DFT results

O7STe2 (Pmn21, orthorhombic) was studied in r2SCAN+rVV10, where its cell volume per atom equals 14.2 Å^3/atom. When it is measured, the volume is 14.33 Å³/atom (diffraction).

Within r2SCAN, ordered Ge0.5Si0.5 (I-4m2, tetragonal) is found to have a cell volume per atom of 21.4 Å^3/atom.

OSr (P-3m1, trigonal) was studied in r2SCAN, where its cell volume per atom equals 17.1 Å^3/atom. In the lab, OSr (Fm-3m) shows a volume of 17.01 Å³/atom (diffraction).

Within r2SCAN, Be2CaN2 (P4/mbm, tetragonal) is found to have a cell volume per atom of 10.6 Å^3/atom. Experiment gives Be2CaN2 (I4/mcm) a volume of 10.64 Å³/atom (diffraction).

Within r2SCAN, ZnP3Br2 (I-42d) is found to have a cell volume per atom of 33.5 Å^3/atom.

H2Li2Pd (I4/mmm, tetragonal) was studied in r2SCAN, where its cell volume per atom equals 9.8 Å^3/atom.

Within r2SCAN, RhMo2O6 (P42/mnm) is found to have a cell volume per atom of 10.9 Å^3/atom.

Hg35CdO35(O3) (P1) was studied in HSE06, where its cell volume per atom equals 18.2 Å^3/atom.